monoclinic Hg3In3As2PSe3 (#8), +4.5% biaxial strain in the (010) plane | HISS+SOC | theoretical bandgap 0.24 eV
NiAl3 (C2/m) | HSE06 (remark: doubtful: it relaxed to a cell whose proportions differ from the given one's by over 8%) | theoretical bandgap 0.00 eV; vs expt.: NiAl3 (Pnma): band gap = 0 eV (metallic, no gap)
orthorhombic In3BP3Sb (#38) | RS-DDH | theoretical bandgap 0.76 eV
rhombohedral LiIBr2 (#166) | WC | theoretical bandgap 0.62 eV
CuAu-ordered CuAlSe2 (#115) | PBEsol+D3 | theoretical bandgap 0.78 eV; vs expt.: CuAlSe2 (I-42d): band gap = 2.5 eV (optical absorption and thermoreflectance)
tetragonal aluminum nitride AlN (#136) | r2SCAN | theoretical bandgap 4.53 eV; vs expt.: AlN (wurtzite, P63mc): band gap = 6.0 eV (300 K)
CaCd2La (Fm-3m) | HSE06 | theoretical bandgap 0.00 eV
trigonal indium gallium telluride InGaTe (#156), +1% uniaxial strain along [0001] | HSE06 | theoretical bandgap 0.00 eV